First-principles data

SrEu2NpO6 (strontium europium neptunium oxide) (C2/m) by r2SCAN → bulk elastic modulus 97 GPa
Mg5Hf3 intermetallic (P4/mmm) by r2SCAN → bulk elastic modulus 52 GPa
Bi6GeTe10 (R-3m) by r²SCAN+rVV10 → bulk elastic modulus 31 GPa
Rb3CrF7 (P4/mbm) by r²SCAN+U → bulk elastic modulus 30 GPa
λ-neodymium orthoborate by r2SCAN → bulk elastic modulus 124 GPa
Nd2Co2SiC (Immm) by r2SCAN → bulk elastic modulus 108 GPa
Mo2C (P-3m1) by r2SCAN → bulk elastic modulus 284 GPa [experiment: Mo2C (Pbcn): bulk modulus = 307 GPa (by high-pressure x-ray diffraction)]
CaAu8Zn2 intermetallic (C2/m) by r2SCAN → bulk elastic modulus 109 GPa
Pt2ZrAl intermetallic (P63/mmc) by r2SCAN → bulk elastic modulus 192 GPa
NbAlB4 (niobium aluminum boride) (P6/mmm) by r2SCAN → bulk elastic modulus 235 GPa
ZrPd5As (P4/mmm) by r2SCAN → bulk elastic modulus 166 GPa
Ba7SbSe5 (Cmcm) by r²SCAN+rVV10 → bulk elastic modulus 34 GPa
RbAlAs2O7 (P-1) by r2SCAN → bulk elastic modulus 61 GPa
Y3SnSe2 (Immm) by r²SCAN+rVV10 → bulk elastic modulus 72 GPa
Pt5InAs (platinum indium arsenide) (P4/mmm) by r2SCAN → bulk elastic modulus 210 GPa
C4H10N2O10Zn (C2/c) by r²SCAN+rVV10 → bulk elastic modulus 28 GPa